Calculated properties

When ordered Rb2.5Na0.5CO3F (Pm, monoclinic) is calculated with SevenNet-l3i5 (machine-learned potential), the volume is 19.4 Å³ per atom. When SrN3Cl (P21/m) is calculated with PBEsol, the volume is 16.5 Å³ per atom. We ran r2SCAN on Ag3AuSe2 (R32, rhombohedral) and found that its volume is 22.3 Å³ per atom. Measurements on Ag3AuSe2 (I4132) find a volume of 20.52 Å³/atom (diffraction). When ordered Ta0.5Nb0.5As0.5P0.5 (Imm2, orthorhombic) is calculated with r2SCAN, the volume is 16.6 Å³ per atom. When TeSe2 (C2, monoclinic) (-0.75% biaxial strain in the (010) plane) is calculated with r²SCAN+D3(BJ), the volume is 28.7 Å³ per atom. We ran PET-OMat-S (machine-learned potential) on Ta4WV (P4/mmm, tetragonal) and found that its volume is 17.1 Å³ per atom. When In4Al2NSb5 (Pm, monoclinic) is calculated with r2SCAN, the volume is 29.3 Å³ per atom. We ran AM05 on IrNiSn4 (P4/mmm, tetragonal) and found that its volume is 20.4 Å³ per atom. We ran PBEsol on Al3PSb2 (P3m1, trigonal) and found that its volume is 26.0 Å³ per atom. When Sc4Sb3Se (Pm-3m, cubic) is calculated with optB88-vdW, the volume is 24.3 Å³ per atom. We ran PET-OMat-S (machine-learned potential) on ordered Mg0.75Zn0.25O (Pmm2, orthorhombic) (-1.5% biaxial strain in the (001) plane) and found that its volume is 11.3 Å³ per atom. We ran r2SCAN on In5N2P2As (R3m) (+0.8% biaxial strain in the (0001) plane) and found that its volume is 22.2 Å³ per atom.